Computed values

At the r²SCAN level, a neutral Ga-on-Rh antisite in Sc4RhZnGa2 (R-3m) (32-atom cell) shows a density of states within about 0.4 eV of the Fermi level of 0.485 states/eV per atom.
At the r²SCAN level, a (100)-oriented CdHg2STe2 surface (Imm2) (11.2 Å film) shows an electron affinity of 4.6 eV.
According to r²SCAN, the (100) surface of Ga6PAs5 (C2) (17.9 Å film) has a surface energy of 0.7 J/m².
At the MS-PBEl level, Ti3AuAl2 (Cmmm) shows a density of states within about 0.2 eV of the Fermi level of 0.923 states/eV per atom.
According to PBEsol, a (100)-oriented UPd2Ge2 surface (I4/mmm) (4.1 Å film) (remark: not the ground state) has a density of states within about 0.2 eV of the Fermi level of 1.703 states/eV per atom and a spin polarisation near the Fermi level of 58.81 %.
According to r2SCAN+SOC, a neutral Pd vacancy (site 3 of 5) in La3TiPd12 (P4/mmm) (32-atom cell, from the pure elements) (remark: doubtful: it includes the strain energy of another functional's geometry) has a defect formation energy of 1.4 eV.
At the r²SCAN level, W-site Re (ReW) in TiNbWAl5 (P4/mmm) (1 in 4) shows a substitution energy of 0.1 eV.
According to HSE06, KPtO6I (P312) (remark: doubtful) has an energy of formation of -0.7 eV per atom.
At the PBEsol level, a (100)-oriented SrRhGa surface (P4/nmm) (17.4 Å film) shows a density of states within about 0.2 eV of the Fermi level of 0.528 states/eV per atom.
At the PBEsol+SOC level, Ni substituting for In in YInO3 (P63cm) (1 in 6) (remark: doubtful: the moment doesn't fit the electron count, so bands are partly filled on this k-mesh) shows a net spin moment of the cell of 1.126 μB, a largest spin moment on one atom of 0.855 μB and a largest orbital moment on one atom, in size of 0.085 μB.
At the r²SCAN level, Sr2AlTe4 (P21/m) shows a density of states within about 0.4 eV of the Fermi level of 0.074 states/eV per atom.
At the r²SCAN level, Ti-site Sn (SnTi) in B2 TiRu (1 in 16) shows a density of states within about 0.4 eV of the Fermi level of 0.218 states/eV per atom.
At the AM05 level, Rh-site Ir (Ir(Rh)) (next to 8 Rh and 4 V) in VRh6Ga (P4/mmm) (1 in 24) shows a density of states within about 0.4 eV of the Fermi level of 0.925 states/eV per atom.
According to rev-vdW-DF2, GeSb4S7 (P-3m1) has a lattice constant a of 3.895 Å and a lattice constant c of 21.45 Å.
At the HSE06 level, a (10-10)-oriented Zr6GeSb2 surface (P-62m) (19.5 Å film) shows a calculated band gap of 0.0 eV.
According to PBEsol, a (110)-oriented TiWB2 surface (Amm2) (5.5 Å film) has a mean distance to the nearest neighbour of 2.045 Å, a distance between the film's outermost nuclei of 4.396 Å and a shortest distance between two atoms of 1.788 Å.
At the HSE12s level, a neutral C interstitial in Mg12In3Bi (P4/mmm) (32-atom cell) (remark: doubtful) shows a density of states within about 0.4 eV of the Fermi level of 0.345 states/eV per atom.
At the PBEsol level, Fe-site Pd (PdFe) in D019 Fe3Ga (P63/mmc) (1 in 18) shows a density of states within about 0.4 eV of the Fermi level of 0.786 states/eV per atom, a spin polarisation near the Fermi level of -15.99 %, a net spin moment of the cell of 37.37 μB and a largest spin moment on one atom of 2.327 μB.
At the HSEsol+SOC level, NbRh2Al3 (P4/mmm) shows a density of states within about 0.2 eV of the Fermi level of 0.298 states/eV per atom.
According to r²SCAN, S-site Cl (ClS) (next to 1 Cu, 2 Sc and 1 Sn) in ScCuSnS3 (Cmc21) (16.7% Cl) has a calculated gap between filled and empty levels of 0.000 eV.
According to AM05, a (110)-oriented WRhPt3Ni surface (Cmcm) (8.1 Å film) has a density of states within about 0.2 eV of the Fermi level of 1.288 states/eV per atom, a spin polarisation near the Fermi level of -16.77 % and a largest spin moment on one atom of 0.573 μB.
At the PBEsol+DMFT level, Fe3PbGe2 (P6/mmm) shows a largest lasting moment of a d shell in the paramagnet of 1.015 μB, a largest instantaneous moment of a d shell of 1.919 μB and a mass enhancement of the quasiparticles of 2.595.
According to PBEsol, Ti7Nb3 (C2/m) has a density of states within about 0.2 eV of the Fermi level of 1.624 states/eV per atom.
At the LDA level, a neutral vacant P site (VP) (site 1 of 5) in In7P5As2 (P1) (28-atom cell, from the pure elements) (remark: doubtful: it includes the strain energy of another functional's geometry) shows a defect formation energy of 2.7 eV.
According to PET-OMAD-S (machine-learned potential), Mg3Y2Sc (P4/mmm) has a shear modulus (Hill average) of 22.08 GPa, a Young's modulus (Hill average) of 56.47 GPa, an elastic constant C11 of 53.20 GPa, an elastic constant C12 of 36.86 GPa, an elastic constant C13 of 37.49 GPa and an elastic constant C33 of 53.01 GPa.
According to r2SCAN+D3(BJ), Ba2AgGa4Ge3 (C222) has a density of states within about 0.4 eV of the Fermi level of 0.318 states/eV per atom.
At the HSE06 level, the (10-10) surface of MnNi3Ga2 (P-3m1) (3.5 Å film) shows a density of states within about 0.2 eV of the Fermi level of 0.412 states/eV per atom, a spin polarisation near the Fermi level of -48.37 % and a largest spin moment on one atom of 4.176 μB.
At the Hartree-Fock level, N-site Se (SeN) (site 2 of 3) in SrZnC2N4 (P21/m) (1 in 16) shows a net spin moment of the cell of 1 μB and a largest spin moment on one atom of 0.350 μB.
At the optB88-vdW level, a neutral H interstitial defect (H(i)) in CaCoS2O8 (C2/m) (36-atom cell) shows a net spin moment of the cell of 8 μB and a largest spin moment on one atom of 2.430 μB.
According to PBEsol, a (001) surface slab of In6GaBi2 (about 8 Å thick (on the ordered crystal's own axes), with Mg for the outermost In) has a calculated band gap of 0.0 eV.
At the PBEsol level, Fe substituting for Co in CoCrP2 (P21/m) (12.5% Fe) shows a density of states within about 0.4 eV of the Fermi level of 0.681 states/eV per atom.
Measurements on undoped Li3TaO4 (C2/c) find a smallest direct gap of 4.85 eV (diffuse reflectance). At the GW (G0W0 from r2SCAN) level, Ta-site Ru (RuTa) in beta-Li3TaO4 (C2/c) (1 in 4) shows a calculated widest gap near the Fermi level of 3.538 eV and a calculated gap between filled and empty levels of 3.538 eV.